When Ge substituting for Tl in Li2AgTlCl6 [R3] (1 in 4) is calculated with PET-OMat-S+D3(BJ) (machine-learned potential), the substitution energy E_sub is -0.03 eV.
When NiAs-type TiS is calculated with BEEF-vdW, the density of states within about 0.4 eV of the Fermi energy is 0.650 states/eV per atom.
We ran r2SCAN+rVV10 on the (101) tetragonal TaNi4Al5 surface [No. 123] (11.2 Å thick) and found that its density of states within about 0.2 eV of the Fermi energy is 0.455 states/eV per atom.
When a neutral Cd-on-Pb antisite in PbCd3S4 [Pm] (32-atom cell) is calculated with HSE06, the computed largest spacing between adjacent energy levels near the Fermi level is 1.942 eV and the computed energy of the lowest unoccupied state relative to the highest occupied state is 1.942 eV.
We ran PBEsol on a neutral Sc vacancy (4-fold site) in Sc5Se4 [I4/m] (27-atom cell) and found that its density of states within about 0.4 eV of the Fermi energy is 0.805 states/eV per atom.
When a neutral vacancy on the Cr sublattice in tetragonal Nb2CrMn [No. 123] (supercell size: 32 atoms) is calculated with r2SCAN+rVV10, the density of states within about 0.4 eV of the Fermi energy is 0.751 states/eV per atom.
We ran PBE0 on N substituting for O (site 2 of 7) in Li2Ti6O13 [C2/m] (7.69% N) (remark: doubtful) and found that its computed largest spacing between adjacent energy levels near the Fermi level is 2.390 eV. When undoped Li2Ti6O13 (C2/m) is measured, the band gap is 3.52 eV (powder).
We ran r2SCAN on a neutral H interstitial in RbScHgBr6 [P312] (27-atom cell) and found that its largest displacement magnitude among host-lattice atoms is 0.954 Å.
We ran HISS on the (101) tetragonal Sr5AgZn4 surface [No. 123] (14.9 Å thick) (remark: doubtful: it includes the strain energy of another functional's geometry) and found that its γ_surf is 0.67 J/m².
When Ga on the Co site in tetragonal CoTe [No. 129] (substitution level 1/16) is calculated with r2SCAN+rVV10, the lattice constant a is 3.713 Å, the c is 6.126 Å, the average distance from the impurity site to the 8 nearest atoms is 2.599 Å and the atomic volume change ΔΩ/Ω_0 is 1.445 %.
When a neutral Cu vacancy (next to 4 Ag, 4 Co and 4 Cu) in CoAgCu3 [I4mm] (25-atom cell) is calculated with r2SCAN, the average displacement of first-nearest-neighbor atoms away from the defect site is -0.026 Å and the largest displacement magnitude among host-lattice atoms is 0.071 Å.
We ran HSE06 on Bi on the Ta site in tetragonal HfTaN [No. 129] (substitution level 1/8) and found that its density of states within about 0.4 eV of the Fermi energy is 0.401 states/eV per atom.
When a nanosheet of orthorhombic HgSe [No. 62] (thickness 1 layer) is calculated with rev-vdW-DF2, the computed lowest direct bandgap is 1.100 eV. In the lab, bulk HgSe (F-43m) shows a band gap of 0.0 eV (zero-gap material).
We ran PBEsol on Mo on the vanadium site in trigonal Sr3MgV2O9 [No. 164] (substitution level 1/6) and found that its substitution energy E_sub is 0.94 eV.
We ran PET-MAD-S 1.6 (machine-learned potential) on a neutral Sb self-interstitial in tetragonal CaScSb [No. 129] (24-atom supercell, referenced to the pure elements) and found that its E_f is 2.31 eV.
We ran r2SCAN on a neutral vacancy on the Sc sublattice (site 3 of 3) in orthorhombic Sc3In2GaN6 [No. 38] (24-atom supercell, referenced to the pure elements) (remark: doubtful) and found that its E_f is 9.49 eV.